DFT results

Q: What does HSE06 give for Li2MgPb (#194) ((10-10) in-plane biaxial strain of +1.2%)?
A: The calculated bandgap energy is 0.00 eV.

Task: estimate the r²SCAN result for FeGeSi (Ima2) (spins ferromagnetic) (remark: doubtful: it includes the strain energy of another functional's geometry).
Answer: E_form 0.05 eV per atom

Q: What does PBEsol give for a 2D form of SnZnTe2 (remark: doubtful)?
A: The valence band maximum below the vacuum level is 5.64 eV.

Q: What does r²SCAN give for ordered AlP0.25As0.75 (#121)?
A: The E_form is -0.66 eV per atom.

Task: estimate the PBE result for Zn3STe2 (#156) (remark: without LO-TO splitting).
Answer: highest phonon wavenumber at q = 0 (without LO–TO splitting) 289 cm^-1

Q: What does r²SCAN give for Ta3Nb4VN8 (#8) ((001) biaxial strain, ε∥ = +2.4%, ε⊥ = 0)?
A: The DOS within ~0.4 eV of EF is 0.107 states/eV per atom, the E_strained − E_unstrained is 29.91 meV/atom and the average in-plane stress (tensile positive) is 17.71 GPa.

Q: What does HSE06@PBE give for Ca2ZrPbO6 (#123)?
A: The calculated direct gap Eg,dir is 3.630 eV.

Task: estimate the SevenNet-0 (machine-learned potential) result for W2CoNi (#47) ((001) in-plane biaxial strain of +2.25%).
Answer: mean atomic volume 13.6 Å3/atom

Q: What does PBE give for HfZr2TiO8 (I-42m) (+3% uniaxial strain along [100])?
A: The calculated bandgap energy is 3.38 eV.

Q: What does mBJ give for AgScSSe (#9)?
A: The effective mass of electrons is 1.15 m₀.

Q: What does PBEsol give for ordered Zr0.4Ti0.6N (#166)?
A: The a-axis lattice constant is 3.082 Å, the cell length c is 37.63 Å, the calculated density is 6.377 g/cm³, the ⟨dNN⟩ is 2.156 Å, the shortest Ti–neighbor distance in the first coordination shell is 2.135 Å and the maximum first-shell Ti–neighbour separation r_max is 2.136 Å.

Task: estimate the PET-OMat-S (machine-learned potential) result for InGa2Sb2As (#156).
Answer: E_form -0.13 eV per atom

Task: estimate the LDA result for hafnium germanate (#65) ((001) in-plane biaxial strain of -3%).
Answer: mean atomic volume 10.3 Å3/atom
Measurements on unstrained HfGeO4 (I41/a) find a volume of 10.34 Å³/atom (diffraction).

Q: What does LDA give for HfMn (P-6m2)?
A: The total magnetic moment per atom is 0.00 μ_B/atom.

Q: What does PBEsol give for Ta3CN2 (Pmm2) (-2.4% uniaxial strain along [100])?
A: The mean atomic volume is 11.3 Å3/atom.

Task: estimate the LDA result for ordered Ta0.5Nb0.5O2 (#65) (4 GPa).
Answer: DOS within ~0.2 eV of EF 0.471 states/eV per atom

Q: What does PBEsol give for Ga3Sb2As (P3m1) (-1.5% biaxial strain in the (0001) plane)?
A: The mean atomic volume is 26.1 Å3/atom.

Q: What does PBE give for Ni2GeSi (P21/c)?
A: The DOS within ~0.4 eV of EF is 0.329 states/eV per atom.

Q: What does r²SCAN give for Y2O3 (P21/m) (+0.75% biaxial strain in the (010) plane)?
A: The a-axis lattice constant is 9.170 Å, the cell parameter along the b axis is 3.370 Å, the cell length c is 9.352 Å, the calculated density is 5.411 g/cm³, the ⟨dNN⟩ is 2.259 Å and the shortest O–neighbor distance in the first coordination shell is 2.202 Å.
Experiment gives unstrained Y2O3 (cubic, Ia-3) a density of 5.03 g/cm³ (X-ray density).

Q: What does LDA give for SrMnO3 (Pm-3m) (remark: not the ground state)?
A: The maximum atom-resolved spin moment is 2.434 μB.
In experiments on it, the ordered moment is 2.6 μB (for Mn, 77 K, neutron diffraction).

Q: What does LDA give for Pb2ScTaS6 (#53) (remark: doubtful: it includes the strain energy of another functional's geometry)?
A: The E_form is -1.03 eV per atom.

Task: estimate the PBEsol result for Ga7AlP2As6 (R3) (+1.2% biaxial strain in the (0001) plane).
Answer: a-axis lattice constant 9.817 Å, cell length c 11.81 Å, calculated density 5.188 g/cm³, ⟨dNN⟩ 2.402 Å, shortest As–neighbor distance in the first coordination shell 2.430 Å and maximum first-shell As–neighbour separation r_max 2.525 Å

Q: What does PET-MAD-S 1.6 (machine-learned potential) give for ZrMoN2 (#166) (remark: without LO-TO splitting)?
A: The highest phonon wavenumber at q = 0 (without LO–TO splitting) is 530 cm^-1.

Task: estimate the PBE+D3(BJ) result for ordered W0.25Mo0.75S2 (#8) (+1% [001] uniaxial strain).
Answer: mean atomic volume 17.4 Å3/atom

Q: What does PET-MAD-S 1.6 (machine-learned potential) give for NaYS2 (R-3m)?
A: The mean atomic volume is 22.7 Å3/atom.
Measurements on it find a volume of 22.49 Å³/atom (302 K, diffraction).

Task: estimate the rev-vdW-DF2 result for Ge2BiSb3Te8 (#6) ((001) in-plane biaxial strain of +1.5%).
Answer: maximum first-shell Ge–neighbour separation r_max 2.895 Å and strain perpendicular to the (001) plane -1.639 %

Q: What does GLLB-SC give for Pb2HfTiO6 (#160) ((11-20) in-plane biaxial strain of +1%)?
A: The mh* (harmonic average over directions) is 0.729 m₀.

Q: What does HSE06 give for Sc2O2Te (#139)?
A: The calculated bandgap energy is 0.59 eV.

Task: estimate the PBE result for a sheet of BiAsSeTe2 (remark: doubtful).
Answer: valence band maximum below the vacuum level 5.19 eV

Task: estimate the PBEsol result for Pb2FeNbO6 (#123).
Answer: mean atomic volume 12.4 Å3/atom

Task: estimate the r²SCAN result for titanium disilicide (#225).
Answer: DOS within ~0.2 eV of EF 1.083 states/eV per atom and mean carrier speed at the Fermi energy 3.748 10⁵ m/s

Q: What does PBEsol give for ordered Ga0.125Al0.875As (#115)?
A: The lowest q = 0 optical phonon frequency ν_opt (minus sign if imaginary) is 76.83 cm^-1, the average high-frequency dielectric constant is 9.968 and the directionally averaged long-wavelength refractive index is 3.157.